hybrid DFT (HSE06) gives As2 Ga1 In3 P2 (space group C2) (remark: doubtful: the cell may not be fully relaxed) a density of 5.037 g/cm³, a mean distance to the nearest neighbour of 2.504 Å, a lattice constant a of 11.80 Å, a lattice constant b of 11.84 Å and a lattice constant c of 8.347 Å.
DFT (PBEsol) predicts that Tm3PbGe (space group Pm-3m) has a density of 8.376 g/cm³, a mean distance to the nearest neighbour of 2.914 Å, a lattice constant a of 5.383 Å and a mean distance from the Ge site to its 6 nearest neighbours of 2.691 Å.
DFT (r2SCAN) gives Al3 As3 Ga4 N4 (space group Imm2) a density of 5.054 g/cm³, a mean distance to the nearest neighbour of 2.100 Å, a lattice constant a of 3.536 Å, a lattice constant b of 3.543 Å, a lattice constant c of 33.61 Å and a mean distance from the N site to its 4 nearest neighbours of 2.004 Å.
rVV10 predicts that C6H21GaN3P (space group Cc) has a density of 1.378 g/cm³, a mean distance to the nearest neighbour of 1.212 Å, a lattice constant a of 12.95 Å, a lattice constant b of 11.10 Å, a lattice constant c of 8.047 Å and a β of the conventional cell of 100.5 °.
hybrid DFT (HSE06) gives Cd2 Ge1 O6 Si1 (space group R-3) (ordered R-3 structure with 0% unlike-atom pairs) a density of 6.437 g/cm³, a mean distance to the nearest neighbour of 1.908 Å, a lattice constant a of 4.992 Å and a lattice constant c of 30.23 Å.
hybrid DFT (HSE06) gives cubic CsPbBr3 (space group Pm-3m) a density of 4.546 g/cm³, a mean distance to the nearest neighbour of 3.227 Å, a lattice constant a of 5.961 Å and a shortest distance from Pb to another atom of 2.980 Å. In experiments on it, a = 5.874 Å (cubic perovskite). In experiments on CsPbBr3 (orthorhombic, Pnma), the density is 4.87 g/cm³ (300 K).
DFT (r2SCAN) predicts that C8 Si5 W3 (space group P3m1) has a density of 7.221 g/cm³, a mean distance to the nearest neighbour of 1.917 Å, a lattice constant a of 3.096 Å, a lattice constant c of 21.83 Å and a mean distance from the W site to its 4 nearest neighbours of 2.054 Å.
r2SCAN+rVV10 gives C2 Pb1 Si9 (space group P3m1) a density of 3.522 g/cm³, a mean distance to the nearest neighbour of 2.192 Å, a lattice constant a of 3.795 Å, a lattice constant c of 18.30 Å and a mean distance from the Pb site to its 4 nearest neighbours of 2.575 Å.
hybrid DFT (HSE06) predicts that Mg1 S1 (space group P63mc) has a density of 2.069 g/cm³, a mean distance to the nearest neighbour of 2.449 Å, a lattice constant a of 4.002 Å, a lattice constant c of 52.19 Å and a mean distance from the Mg site to its 4 nearest neighbours of 2.449 Å. Experimentally, Mg1 S1 (Fm-3m) has a density of 2.68 g/cm³ (pycnometry).
DFT (r2SCAN) gives As4 La1 Lu3 (space group Cmmm) a density of 8.105 g/cm³, a mean distance to the nearest neighbour of 2.873 Å, a lattice constant a of 8.230 Å, a lattice constant b of 11.64 Å, a lattice constant c of 4.121 Å and a mean distance from the Lu site to its 6 nearest neighbours of 2.887 Å.
DFT (PBEsol) gives Au6CdBi (space group Pmm2) a density of 16.69 g/cm³, a mean distance to the nearest neighbour of 2.894 Å, a lattice constant a of 4.735 Å, a lattice constant b of 6.093 Å, a lattice constant c of 5.185 Å and a mean distance from the Cd site to its 12 nearest neighbours of 2.954 Å.
DFT (PBEsol) gives Au1 Ba2 Co1 N2 (space group Pmmm) a density of 7.924 g/cm³, a mean distance to the nearest neighbour of 2.186 Å, a lattice constant a of 3.549 Å, a lattice constant b of 4.038 Å, a lattice constant c of 8.167 Å and a mean distance from the Au site to its 2 nearest neighbours of 2.019 Å.
DFT (r2SCAN) predicts that HfRh4Ag2Si (space group P4/mmm) has a density of 11.57 g/cm³, a mean distance to the nearest neighbour of 2.655 Å, a lattice constant a of 4.321 Å, a lattice constant c of 6.408 Å and a mean distance from the Ag site to its first shell of neighbours of 2.804 Å.
DFT (r2SCAN) predicts that O4 Pb1 W1 (space group P213) has a density of 7.515 g/cm³, a mean distance to the nearest neighbour of 1.880 Å, a lattice constant a of 7.381 Å and a mean distance from the Pb site to its 3 nearest neighbours of 2.347 Å. In the lab, O4 Pb1 W1 (scheelite, I41/a) shows a density of 8.3 g/cm³ (single crystal).
hybrid DFT (HSE06) gives Rb2LaYO4 (space group P2/m) a density of 5.226 g/cm³, a mean distance to the nearest neighbour of 2.494 Å, a lattice constant a of 6.249 Å, a lattice constant b of 3.603 Å, a lattice constant c of 6.855 Å and a β of the conventional cell of 107.7 °.
DFT (r2SCAN) predicts that As1 Au1 Sr1 (space group P63/mmc) has a density of 8.020 g/cm³, a mean distance to the nearest neighbour of 2.846 Å, a lattice constant a of 4.487 Å, a lattice constant c of 8.537 Å and a mean distance from the As site to its 3 nearest neighbours of 2.591 Å.
DFT (PBEsol) predicts that Ba2 Ni1 O6 U1 (space group Fm-3m) has a density of 7.892 g/cm³, a mean distance to the nearest neighbour of 2.225 Å, a lattice constant a of 8.251 Å and a mean distance from the Ni site to its 4 nearest neighbours of 2.049 Å. As measured, Ba2 Ni1 O6 U1 (Fm-3m) has a = 8.336 Å (experimental value quoted from Galasso).
DFT (r2SCAN) gives Au5 Fe3 (space group Cmmm) a density of 15.10 g/cm³, a mean distance to the nearest neighbour of 2.755 Å, a lattice constant a of 8.092 Å, a lattice constant b of 8.152 Å, a lattice constant c of 3.841 Å and a mean distance from the Fe site to its 12 nearest neighbours of 2.804 Å.
hybrid DFT (HSE06) gives O4 Sc1 Ta1 (space group P1) a density of 6.840 g/cm³, a mean distance to the nearest neighbour of 1.946 Å, a lattice constant a of 7.025 Å, a lattice constant b of 7.031 Å and a lattice constant c of 7.438 Å.
DFT (r2SCAN) predicts that Ba2 Fe1 N1 Zn1 (space group P4/mmm) (remark: not the ground state; doubtful) has a density of 5.732 g/cm³, a mean distance to the nearest neighbour of 2.545 Å, a lattice constant a of 5.775 Å, a lattice constant c of 3.560 Å and a mean distance from the Fe site to its 2 nearest neighbours of 1.780 Å.
DFT (r2SCAN) gives Hf10 In6 N1 (space group P-31m) a density of 11.86 g/cm³, a mean distance to the nearest neighbour of 2.656 Å, a lattice constant a of 8.374 Å, a lattice constant c of 5.735 Å and a mean distance from the In site to its 12 nearest neighbours of 3.120 Å.
DFT (r2SCAN) predicts that CuGaS2 (space group R3m) has a density of 4.361 g/cm³ and a mean distance to the nearest neighbour of 2.243 Å. In experiments on CuGaS2 (gallite, I-42d), the density is 4.36 g/cm³.
DFT (r2SCAN) predicts that Ge2 Nb1 Ta2 Zr1 (space group P4mm) has a density of 10.67 g/cm³, a mean distance to the nearest neighbour of 2.725 Å, a lattice constant a of 3.811 Å, a lattice constant c of 7.408 Å and a mean distance from the Ta site to its 8 nearest neighbours of 2.725 Å.
DFT (PBEsol) gives Al4 C1 Ca4 N3 P4 (space group I4mm) a density of 2.920 g/cm³, a mean distance to the nearest neighbour of 2.031 Å, a lattice constant a of 5.341 Å, a lattice constant c of 17.79 Å and a mean distance from the Al site to its 4 nearest neighbours of 2.498 Å.